crystal	space group	system	functional	cell volume per atom [Å³/atom]	measured
HfZr3O8	P-4m2, tetragonal	-	GGA-PBEsol	11.0	-
KTaO3	Cmmm, orthorhombic	-	SevenNet-0+D3(BJ) (machine-learned potential)	13.6	KTaO3 (Pm-3m): volume 12.69 Å³/atom (298 K, diffraction)
FeCo5Pd	R3m, rhombohedral	-2.4% uniaxial strain along [11-20]	GGA-PBEsol	11.2	-
Zr2CoRh	Cmmm, orthorhombic	-	GGA-PBEsol	16.3	-
Na3Ba3As2Bi	P-62m, hexagonal	at 3 GPa	GGA-PBEsol	28.9	-
C24H15BiF6O8S8	P-1, triclinic	-	rVV10	11.4	-
FeBiO4	I4_1/a, tetragonal	at 6 GPa	r²SCAN	11.7	-
Mo3S4Se2	Cm, monoclinic	-1.5% biaxial strain in the (001) plane	HSE06+D3	18.1	-
CaMnCl5	C2/c, monoclinic	-	MACE-MPA-0 (machine-learned potential)	27.1	-
Nb3Zn2	I4/mmm, tetragonal	-	r2SCAN+SOC	16.8	-
HfTi3C2N2	Pmmm, orthorhombic	-1% biaxial strain in the (001) plane	r²SCAN	10.3	-
AuIn2	Fm-3m	+1.5% uniaxial strain along [111]	GGA-PBEsol	23.4	unstrained AuIn2 (Fm-3m): volume 22.91 Å³/atom (diffraction)
K2NiF4-type Sr2SnO4	I4/mmm, tetragonal	at 3 GPa	PET-MAD-S 1.6 (machine-learned potential)	14.5	-
C6H6S4	P2_1, monoclinic	-	rVV10	12.6	-
VMn	Imma, orthorhombic	-	GGA-PBEsol	11.5	VMn (Pm-3m): volume 12.19 Å³/atom (diffraction)
BaAl4Se7	C2/c, monoclinic	-	GGA-PBEsol	28.4	BaAl4Se7 (Pc): volume 25.32 Å³/atom (93 K, diffraction)